DFT results

Compound; Symmetry; measured; Method; Cell volume per atom [A^3/atom]
CoHfS₃; #62; -; r2SCAN+rVV10; 20.2
B₆Co₂₁Sn₂; #225; -; r²SCAN; 10.0
AgFe₂LiTe₄; #82; -; r2SCAN+rVV10; 28.8
BCoMn; #69; -; r²SCAN; 9.1
Rh₃SiTa; #10; -; r²SCAN; 14.1
SiN2O7; P1; -; r2SCAN+rVV10; 12.7
Ag₂MoPd; #11; -; r²SCAN; 16.3
GaLaO₂; #62; -; r²SCAN; 16.6
AlIrO3; Pc; -; r²SCAN; 9.8
Zn2InAsN4; I-42m; -; r²SCAN; 12.3
BIrY; #186; -; r²SCAN; 16.6
Mo₂O₄Sr; #2; -; r2SCAN+rVV10; 12.8
N₃SiTi₄; #194; -; r²SCAN; 10.9
AuCaGaO₄; #15; -; r²SCAN; 13.2
V₃O₅ (trivanadium pentoxide); #14; volume = 10.41 Å³/atom (diffraction); r2SCAN+U; 11.2
O₆SrTa₃; #71; -; r2SCANh; 12.4